r²SCAN predicts that the (001) face of tetragonal Al$_5$Pd$_2$Co$_9$Te$_2$ (I4/mmm, no. 139) (slab: large) has a F adsorption energy (r2SCAN) of 0.66 eV. r2SCAN+rVV10 gives monoclinic Ta$_{37}$Se$_{30}$ (Pm, no. 6) an energy cost of exfoliation per unit area (ΔE$_{exf}$) of 31.4 meV/Å² and an exfoliation energy excluding the vdW contribution of 10.8 meV/Å². r²SCAN predicts that the (001) face of orthorhombic Pt$_7$IrSi$_2$ (Pmm2, no. 25) has a surface formation energy of 1.7 J/m^2. r²SCAN gives hexagonal Os$_2$B (P6$_3$/mmc, no. 194) an incompressibility of 388 GPa. r²SCAN predicts that the (110) face of orthorhombic Al$_2$MgSiO$_6$ (Cmcm, no. 63) has an E$_{vac}$ − E$_{VBM}$ of 7.0 eV. an optimally tuned hybrid (PBE-based, with a spin-orbit correction) gives monoclinic SnInNaTeSe$_6$ (C2, no. 5) a theoretical band gap indirectness (E$_{dir}$ − E$_g$) from the optimally tuned hybrid of 0.57 eV. r²SCAN gives monoclinic HgPd$_8$K$_3$ (Cm, no. 8) an incompressibility of 78 GPa. an optimally tuned hybrid (PBE-based) gives tetragonal CdCl$_2$ (P4$_2$/mnm, no. 136) a tuned SR EXX fraction of 42.4 % and a quadratic spread of the Wannier function used to tune the functional of 1.37 Å². r²SCAN predicts that orthorhombic AlBe$_2$CuS$_4$ (Pmn2$_1$, no. 31) has an incompressibility of 92 GPa. r2SCAN+rVV10 gives monoclinic MoCa$_3$O$_6$ (P2$_1$/c, no. 14) a density ρ of 4.10 g/cm³, an E$_{compound}$ − E$_{competing}$ phases of 3 meV per atom and a cohesive energy per atom of 5.96 eV/atom. r²SCAN gives hexagonal MgTh$_{10}$BaP$_{12}$ (P6$_3$/mmc, no. 194) an E$_{surf}$ for the lowest-energy termination of the most easily formed face of 0.81 J/m^2 and a work function of the most stable termination of the lowest-energy surface of 3.23 eV. HSE gives MgZnSnO4 (P4122) a theoretical E$_{gap}$ of 4.0 eV. r²SCAN gives Ba3InRu2O9 (P63/mmc) a density ρ of 6.84 g/cm³, an E$_{compound}$ − E$_{competing}$ phases of -2 meV per atom and a cohesive energy per atom of 5.26 eV/atom. r²SCAN predicts that Ca2Pd2Ge3 (Cmcm) has a formation energy per atom of -0.7 eV/atom. r2SCAN+rVV10 predicts that orthorhombic Sn$_2$Se$_3$ (Pnma, no. 62) has an average volume per atom of 27 Å3/atom. optB86b-vdW gives orthorhombic AlLiCs$_2$As$_2$ (Pmma, no. 51) an average volume per atom of 32 Å3/atom. HSE06+D3 predicts that orthorhombic AlLiTe$_2$ (Pna2$_1$, no. 33) has a theoretical smallest direct band-gap energy E$_g$,dir of 3.27 eV and a density ρ of 4.28 g/cm³. r²SCAN gives Ga$_3$Sc$_2$Lu$_3$O$_{12}$ garnet a high-frequency relative permittivity of 3.95, a lowest zone-centre optical mode frequency of 75 cm^-1 and a frequency of the highest optical mode at the Γ point (LO–TO splitting included) of 749 cm^-1. HSE06+D3 gives RbAu (Cmcm) an average volume per atom of 34 Å3/atom. When RbAu (Pm-3m) is measured, the volume is 34.41 Å³/atom (293 K, diffraction). r2SCAN+rVV10 predicts that the (01$\bar{1}$2) face of rhombohedral Pt$_2$SbP$_7$F$_{24}$ (R3m, no. 160) has a surface formation energy of 0.1 J/m^2. r²SCAN predicts that monoclinic CuSi$_2$P$_3$ (Cc, no. 9) has an average volume per atom of 18 Å3/atom. r2SCAN+rVV10 gives Ag3TeBr (P213) a magnetization M of 0.0 μB per atom. r2SCAN+rVV10 gives monoclinic Nb$_2$O$_2$F$_3$ (C2/c, no. 15) a density ρ of 5.12 g/cm³, an E$_{compound}$ − E$_{competing}$ phases of -27 meV per atom and a cohesive energy per atom of 6.18 eV/atom. HSE06 without dispersion (on r2SCAN+rVV10's structures) predicts that monoclinic ReBeON$_2$H (Pm, no. 6) (scheme: MBD-FI, parts: layers) has an E$_{exf}$ (HSE06, no dispersion) of 54.0 meV/Å².